MoSi$_{8}$TiW$_{2}$ (Cmmm, no. 65) by PET-OMat-S (machine-learned potential) → volume 14 Å³ per atom
Pd6GeSi2 (P-6), -3% biaxial strain in the (0001) plane by DFT-PBE → volume 15 Å³ per atom
ZrTaNb2N4 (Pmm2) by SevenNet-l3i5 (machine-learned potential) → volume 11 Å³ per atom
CGeSi$_{2}$ (R3m, no. 160), (0001) in-plane biaxial strain of +3% by DFT-PBEsol → volume 17 Å³ per atom
layered hexagonal NSc by PW91 → volume 14 Å³ per atom [lab value: NSc (Fm-3m): volume = 11.39 Å³/atom (diffraction)]
hexagonal Cl$_{3}$La, (0001) in-plane biaxial strain of -2.4% by PET-MAD-S 1.6 (machine-learned potential) → volume 26 Å³ per atom
Mn5Al2B2C (No. 166) by DFT-PBE → volume 11 Å³ per atom
In5BN6 (P3m1) by DFT-r2SCAN → volume 14 Å³ per atom
B2 LaMg by DFT-r2SCAN → volume 31 Å³ per atom [lab value: volume = 31.29 Å³/atom (diffraction)]
As$_{5}$B$_{3}$Ga$_{2}$ (R3m, no. 160) by DFT-r2SCAN → volume 17 Å³ per atom
Se$_{3}$W (Pm$\bar{3}$m, no. 221) by DFT (LDA) → volume 29 Å³ per atom
MoSi$_{6}$W$_{2}$ (C222, no. 21), (001) in-plane biaxial strain of +2% by PET-OMAD-S (machine-learned potential) → volume 14 Å³ per atom
Cl$_{3}$CsPd (P6$_{3}$/mmc, no. 194) by DFT-PBE → volume 29 Å³ per atom
ordered Sn$_{0.25}$Si$_{0.75}$O$_{2}$ (C2, no. 5), (001) in-plane biaxial strain of -1% by PET-OMat-S (machine-learned potential) → volume 16 Å³ per atom
NbS$_{4}$W (P$\bar{6}$m2, no. 187) by rVV10 → volume 19 Å³ per atom
Al2AsSb (P3m1) by SevenNet-l3i5 (machine-learned potential) → volume 27 Å³ per atom
ordered Hf$_{0.5}$Ti$_{0.5}$O$_{2}$ (P2$_{1}$, no. 4) by MACE-MPA-0 (machine-learned potential) → volume 10 Å³ per atom
Ge3Si3N8 (R3), -3.6% uniaxial strain along [0001] by MACE-MPA-0 (machine-learned potential) → volume 11 Å³ per atom
bcc In by DFT-PBEsol → volume 26 Å³ per atom [lab value: In (I4/mmm): volume = 26.14 Å³/atom (diffraction)]
ordered Sn$_{0.5}$Ge$_{0.5}$ (P6$_{3}$/mmc, no. 194) by DFT-PBEsol → volume 23 Å³ per atom
BiTe (P-3m1) by GFN1-xTB (tight binding) → volume 31 Å³ per atom [lab value: volume = 33.89 Å³/atom (diffraction)]
NSc$_{3}$Tl (Pm$\bar{3}$m, no. 221) by MACE-MPA-0 (machine-learned potential) → volume 18 Å³ per atom
TaVO4 (I41md) by DFT-PBEsol → volume 11 Å³ per atom
AuBrClNa (R3m, no. 160) by MACE-MPA-0 (machine-learned potential) → volume 31 Å³ per atom
CaNb$_{2}$O$_{6}$Pb (P4/mmm, no. 123) by SevenNet-l3i5 (machine-learned potential) → volume 14 Å³ per atom
AgGaSeTe (R3m) by PBE+D3(BJ) → volume 25 Å³ per atom
P (Cmce, no. 64) by DFT (LDA) → volume 17 Å³ per atom [lab value: volume = 19.03 Å³/atom (293 K, diffraction)]
CoSi (P6$_{3}$/mmc, no. 194) by GFN1-xTB (tight binding) → volume 13 Å³ per atom
Ag$_{3}$Pt (Pm$\bar{3}$m, no. 221), (001) in-plane biaxial strain of +2.25% by EAM (force field) → volume 16 Å³ per atom
KLuS$_{2}$ (R$\bar{3}$m, no. 166), at 0.5 gigapascals by DFT-PBEsol → volume 24 Å³ per atom [lab value: KLuS2 (R-3m) at ambient pressure: volume = 24.61 Å³/atom (301 K, diffraction)]
Mo$_{2}$Si$_{8}$TaW (Pmmm, no. 47), (100) in-plane biaxial strain of +1.5% by DFT-PBEsol → volume 14 Å³ per atom
TiCoNiSi6 (I4mm), +4.5% uniaxial strain along [100] by CHGNet 0.3.0 (machine-learned potential) → volume 14 Å³ per atom